Simulation summary

We ran HSE on LaMnCo2 (R-3m) (remark: doubtful: it relaxed to a cell whose proportions differ from the given one's by over 8%) and found that its lowest optical phonon at the zone centre (negative if imaginary) is 95.55 cm⁻¹. When Y2TeSeF2 (C2/m) (+1% biaxial strain in the (010) plane) is calculated with GGA-PBEsol, the lowest optical phonon at the zone centre (negative if imaginary) is 35.33 cm⁻¹. When LuPdCuSn (F-43m) (on the lattice of ScPdCuSn) is calculated with HSE, the lowest optical phonon at the zone centre (negative if imaginary) is 116.1 cm⁻¹. When Hg2Zn2SeTe3 (P-4m2) is calculated with Stillinger-Weber (force field), the lowest optical phonon at the zone centre (negative if imaginary) is 42.46 cm⁻¹. When MnRu2Bi (Fm-3m) is calculated with GGA-PBEsol, the lowest optical phonon at the zone centre (negative if imaginary) is 162.0 cm⁻¹. When TiS (P63/mmc) (+1.5% shear strain between [11-20] and [1-100]) is calculated with PET-OMat-S (machine-learned potential), the lowest optical phonon at the zone centre (negative if imaginary) is 225.1 cm⁻¹. When LiAgZnIn (F-43m) is calculated with PET-OMAD-S (machine-learned potential), the lowest optical phonon at the zone centre (negative if imaginary) is 107.8 cm⁻¹. When CaMgCu (I4mm) is calculated with PET-OMat-S (machine-learned potential), the lowest optical phonon at the zone centre (negative if imaginary) is 129.0 cm⁻¹. We ran PET-OMat-S (machine-learned potential) on Cs4Cd2SnSi (Amm2) (on the lattice of Cs4Zn2SnSi) and found that its lowest optical phonon at the zone centre (negative if imaginary) is 33.64 cm⁻¹. When InGa3AlAs2Sb3 (Cm) (at 6 GPa) is calculated with GGA-PBEsol, the lowest optical phonon at the zone centre (negative if imaginary) is 25.63 cm⁻¹. We ran HSE on NbPt4 (I4/m) and found that its lowest optical phonon at the zone centre (negative if imaginary) is 95.42 cm⁻¹. We ran PET-MAD-S 1.6 (machine-learned potential) on Mo6SiAs (Pm-3) and found that its lowest optical phonon at the zone centre (negative if imaginary) is 122.2 cm⁻¹. When ZnTiGa2 (P4/mmm) (on the lattice of MgTiGa2) is calculated with r²SCAN, the lowest optical phonon at the zone centre (negative if imaginary) is 126.2 cm⁻¹. We ran HSE on Nb5Ag (Cmmm) (-3% uniaxial strain along [100]) and found that its lowest optical phonon at the zone centre (negative if imaginary) is 102.4 cm⁻¹. We ran GGA-PBEsol on TiMoSi2 (Pmm2) and found that its lowest optical phonon at the zone centre (negative if imaginary) is 183.3 cm⁻¹, its electron-phonon coupling constant λ is 0.407 and its electrons' mean free path at 300 K is 6.855 nm. When ZnCuSb2 (Amm2) is calculated with GGA-PBEsol, the lowest optical phonon at the zone centre (negative if imaginary) is 74.91 cm⁻¹, the electron-phonon coupling constant λ is 0.508 and the electrons' mean free path at 300 K is 8.683 nm. When Li2Ca2PAs (P-6m2) is calculated with GGA-PBEsol, the lowest optical phonon at the zone centre (negative if imaginary) is 68.56 cm⁻¹, the mean electronic relative permittivity is 9.269 and the long-wavelength refractive index (mean over directions) is 3.045. We ran r²SCAN on LiPbIrH6 (F-43m) and found that its lowest optical phonon at the zone centre (negative if imaginary) is 28.97 cm⁻¹. We ran r²SCAN on CsCl-type IrAl (+2.25% biaxial strain in the (110) plane) and found that its lowest optical phonon at the zone centre (negative if imaginary) is 243.5 cm⁻¹. When Ta2MoWC3 (R3m) is calculated with PET-OMat-S (machine-learned potential), the lowest optical phonon at the zone centre (negative if imaginary) is 48.46 cm⁻¹. When Fr2SnCl4 (I4/mmm) (on the lattice of Fr2GeCl4) is calculated with GGA-PBEsol (remark: doubtful), the lowest optical phonon at the zone centre (negative if imaginary) is 31.20 cm⁻¹, the mean electronic relative permittivity is 5.418 and the long-wavelength refractive index (mean over directions) is 2.328. When CdBi3N (Pm-3m) is calculated with MACE-MPA-0 (machine-learned potential), the lowest optical phonon at the zone centre (negative if imaginary) is -275.1 cm⁻¹. We ran PET-MAD-S 1.6 (machine-learned potential) on Re3Si4 (I4/mmm) (at 4 GPa) and found that its lowest optical phonon at the zone centre (negative if imaginary) is 83.28 cm⁻¹. When Ti2SbS (R3m) is calculated with GGA-PBEsol, the lowest optical phonon at the zone centre (negative if imaginary) is 151.5 cm⁻¹, the resistivity from phonons at 300 K (in the basal plane) is 26.92 μΩ cm, the resistivity from phonons at 300 K (along c) is 27.34 μΩ cm, the electron-phonon coupling constant λ is 0.406 and the electrons' mean free path at 300 K is 5.096 nm. When AgLiIn2Se4 (I-4) is calculated with PET-OMat-S (machine-learned potential), the lowest optical phonon at the zone centre (negative if imaginary) is 40.29 cm⁻¹. When LaLuCo2Si2 (Imma) is calculated with r²SCAN, the lowest optical phonon at the zone centre (negative if imaginary) is 91.56 cm⁻¹. We ran r²SCAN on chalcopyrite MgGeP2 (+1% biaxial strain in the (100) plane) and found that its lowest optical phonon at the zone centre (negative if imaginary) is 115.1 cm⁻¹. As measured, unstrained LaTaO4 (monoclinic P21/c) has an electronic permittivity of 4.63 (ceramic, 300 K, infrared reflectivity fit). We ran GGA-PBEsol on LaTaO4 (Cmc21) (-2.4% biaxial strain in the (010) plane) and found that its lowest optical phonon at the zone centre (negative if imaginary) is 66.36 cm⁻¹, its mean electronic relative permittivity is 5.141 and its long-wavelength refractive index (mean over directions) is 2.267. We ran GFN1-xTB (tight binding) on GaB3N4 (Pm) (on the lattice of ScB3N4) and found that its lowest optical phonon at the zone centre (negative if imaginary) is 170.2 cm⁻¹. When LuBiO3 (R-3) is calculated with r²SCAN, the lowest optical phonon at the zone centre (negative if imaginary) is 97.86 cm⁻¹, the mean lattice thermal conductivity at 300 K is 3.396 W/(m K), the lattice thermal conductivity across the c axis at 300 K is 3.513 W/(m K), the lattice thermal conductivity along the c axis at 300 K is 3.164 W/(m K) and the mean lattice thermal conductivity at 300 K with a single isotope of each element is 3.397 W/(m K). We ran r²SCAN on Mn2FeRu (Pmm2) (at 4 GPa) and found that its lowest optical phonon at the zone centre (negative if imaginary) is 151.8 cm⁻¹. When TaZnAg (P4/nmm) is calculated with GGA-PBEsol, the lowest optical phonon at the zone centre (negative if imaginary) is 55.26 cm⁻¹.